Simulation summary

DFT (PBEsol) predicts that Ta [Im-3m] has an atomic volume of 17.7 Å^3/atom. In experiments on it, the volume is 18.01 Å³/atom (diffraction).
DFT (r2SCAN) predicts that the (100) surface plane of Cd5SSe4 [Immm] (3.9 Å thin film) has a mean nearest-neighbour distance of 2.568 Å, a distance between the top and bottom atomic planes of the slab of 5.201 Å and a shortest interatomic distance of 2.485 Å.
vdW-DF3-opt1 predicts that a neutral vacancy on the Zr sublattice (V_Zr) (site 1 of 2) in Zr4TiZn [Cmmm] (supercell of 36 atoms) has a density of states N(E) averaged over approximately E_F ± 0.4 eV of 1.346 states/eV per atom.
DFT (r2SCAN) gives the (110) surface plane of Ti2WNi [P4/mmm] (8.8 Å thin film) a density of states N(E) averaged over approximately E_F ± 0.2 eV of 1.137 states/eV per atom.
DFT (r2SCAN) gives Cd on the Al site (Cd_Al) in FeAl [Pm-3m] (1 of 16 replaced) (remark: doubtful: the cells may be in different spin or electronic states, so their differences needn't come from the stated change) an a-axis lattice constant of 2.899 Å, a mean dopant-site bond length (CN = 8) of 2.512 Å and a relative change in volume per atom of 5.196 %.
DFT (r2SCAN) predicts that SnC [R-3m] has an a-axis lattice constant of 3.556 Å and a c of 18.28 Å.
DFT (PBEsol) gives the (101) surface plane of MoAl4 [I4/m] (12.4 Å thin film) a density of states N(E) averaged over approximately E_F ± 0.2 eV of 0.543 states/eV per atom.
DFT (r2SCAN) gives Nb substituting for Ti in TiCoSi [P-62m] (1 in 9) an a-axis lattice constant of 5.984 Å, a c of 3.704 Å, a mean dopant-site bond length (CN = 15) of 2.820 Å and a relative change in volume per atom of 0.443 %.
DFT (r2SCAN) predicts that NaPb4B3N6 [Im-3m] has an E_form of -0.17 eV per atom.
DFT (LDA) predicts that the (010) surface plane of Cs2PdS2 [Immm] (11.0 Å thin film) has a surface energy of 0.63 J/m2.
DFT (LDA) gives W on the Sn site (W_Sn) in Sn6SiO8 [I-4m2] (1 of 12 replaced) (remark: doubtful: it includes the strain energy of another functional's geometry) a ΔE_sub of 4.21 eV.
DFT (PBEsol) predicts that the (100) surface of Mg2C3 [C2/m] (4.7 Å film) has a surface energy of 1.43 J/m2.
hybrid DFT (HSE06) predicts that a neutral In interstitial in Ni3In7 [Im-3m] (40-atom cell) has a density of states N(E) averaged over approximately E_F ± 0.4 eV of 0.201 states/eV per atom.
HSE12 gives the (10-10) surface plane of RhPt2Ga2 [P-3m1] (10.7 Å thin film) a density of states N(E) averaged over approximately E_F ± 0.2 eV of 0.178 states/eV per atom.
SevenNet-l3i5 (machine-learned potential) predicts that ScNb2O6 [P2_1/c] has an atomic volume of 12.3 Å^3/atom.
hybrid DFT (HSE06) gives Ta4ReWMn2 [Pmm2] a calculated energy gap of 0.00 eV.
hybrid DFT (HSE06) gives the (001) surface plane of Ir2O2F3 [C2/c] (10.8 Å thin film) a density of states N(E) averaged over approximately E_F ± 0.2 eV of 0.245 states/eV per atom.
DFT (PBEsol) gives the (11-20) surface plane of Pb2CdSe2Te [P-3m1] (8.6 Å thin film) a calculated energy gap of 1.03 eV.
SevenNet-l3i5+D3(BJ) (machine-learned potential) predicts that PbMn2I6 [C2/m] has a lowest q = 0 optical phonon frequency ν_opt (minus sign if imaginary) of 24.17 cm-1.
SevenNet-l3i5 (machine-learned potential) predicts that a neutral vacancy on the O sublattice (V_O) in Ti8C5O3 [R-3m] (32-atom cell, chemical potentials of the pure elements) has a formation energy of 4.97 eV.
GAM predicts that CdHgZn2Se4 [Pm] has an E_form of -0.39 eV per atom.
PBEsol+DMFT gives FeCoPtNi5 [P4/mmm] a largest lasting magnetic moment of any d shell in the paramagnetic regime of 2.513 μ_B and a max. d-shell μ_inst of 2.741 μ_B.
HSE06+D3(BJ) predicts that a two-dimensional crystal of NbW2MoS8 [Pm] (1 monolayer) has a density of states N(E) averaged over approximately E_F ± 0.2 eV of 0.184 states/eV per atom.
hybrid DFT (HSE06) gives S on the O site (S_O) (site 3 of 3) in Y2V2O7 [C2/m] (1 of 21 replaced) (remark: doubtful) a calculated largest eigenvalue gap in the neighborhood of the Fermi level of 1.244 eV.